Simulation summary

r2SCAN meta-GGA gives vacancy-ordered double perovskite Rb2WCl6 (Fm-3m) a unit-cell edge length a of 9.952 angstrom. Experimentally, it has a = 10.02 Å (synchrotron powder X-ray diffraction).